Calculated properties

* orthorhombic InAl3Sb4 (Pmn2_1, No. 31): r²SCAN average volume per atom 30.7 Å³/atom
* trigonal Sr3InGa3O6(AsO4)2 (P321, No. 150): GGA-PBEsol average volume per atom 13.7 Å³/atom
* cubic SrPd3O4 (Pm-3n, No. 223): r2SCAN+rVV10 average volume per atom 12.3 Å³/atom [experimental value: volume = 12.36 Å³/atom (diffraction)]
* trigonal Cs3Sc3Te2Se4 (P-3m1, No. 164): r2SCAN+rVV10 average volume per atom 30.9 Å³/atom
* rhombohedral Sr4Ca3Cd4Sb4Te5 (R-3m, No. 166): r2SCAN+rVV10 average volume per atom 32.2 Å³/atom
* orthorhombic MgMo3B8 (Fmmm, No. 69): r²SCAN average volume per atom 8.7 Å³/atom
* beta-In2Se3 (R-3m, No. 166): r²SCAN average volume per atom 26.5 Å³/atom [experimental value: volume = 27.85 Å³/atom (diffraction)]
* tetragonal ZrO2 (P4_2/nmc, No. 137): r²SCAN average volume per atom 11.3 Å³/atom [experimental value: volume = 11.13 Å³/atom (diffraction)]
* rhombohedral Li3Y7Ge2S8 (R3m, No. 160): r²SCAN average volume per atom 22.8 Å³/atom
* monoclinic KNaAl2Te2Se2 (C2/c, No. 15): r2SCAN+rVV10 average volume per atom 30.4 Å³/atom
* beta-NiS, no spin: r²SCAN average volume per atom 13.6 Å³/atom [experimental value: NiS (R3m): volume = 14.02 Å³/atom (diffraction)]
* CuAl3PN5 (P21): r²SCAN average volume per atom 10.2 Å³/atom
* monoclinic MnAl7Nb8O31F (Pm, No. 6): r2SCAN0 average volume per atom 11.8 Å³/atom
* orthorhombic CsNa2TlSiO4 (Ima2, No. 46): r2SCAN+rVV10 average volume per atom 16.7 Å³/atom
* orthorhombic Hf2ON2 (Ibca, No. 73): r²SCAN average volume per atom 12.7 Å³/atom
* triclinic NbTeSeI2 (P1, No. 1): r2SCAN+D4 average volume per atom 32.7 Å³/atom
* tetragonal CuIn3P2S2 (P-4m2, No. 115): r²SCAN average volume per atom 23.5 Å³/atom
* cubic TaNbWRe (F-43m, No. 216): r²SCAN average volume per atom 16.5 Å³/atom
* tetragonal K3MoO5 (P4/nmm, No. 129): HSE average volume per atom 20.7 Å³/atom
* rhombohedral Ni5Pt3O12 (R3c, No. 161): r2SCAN+U average volume per atom 10.2 Å³/atom
* Mg2Ti3O8 (P4332): HSEsol average volume per atom 11.2 Å³/atom
* orthorhombic CaSnN2 (Fdd2, No. 43): r2SCAN+rVV10 average volume per atom 14.6 Å³/atom
* cubic Cu3CrS4 (P-43m, No. 215): r²SCAN average volume per atom 19.5 Å³/atom
* tetragonal CoPtN (P4/mmm, No. 123): r²SCAN average volume per atom 11.8 Å³/atom